Calculated properties

Compound & Theory & Volume [Å³ per atom] & observed \\
\hline
rhombohedral Sb$_{2}$Te$_{3}$ & PET-OMat-S+D3(BJ) (machine-learned potential) & 32.0 & volume = 31.97 Å³/atom (302 K, diffraction) \\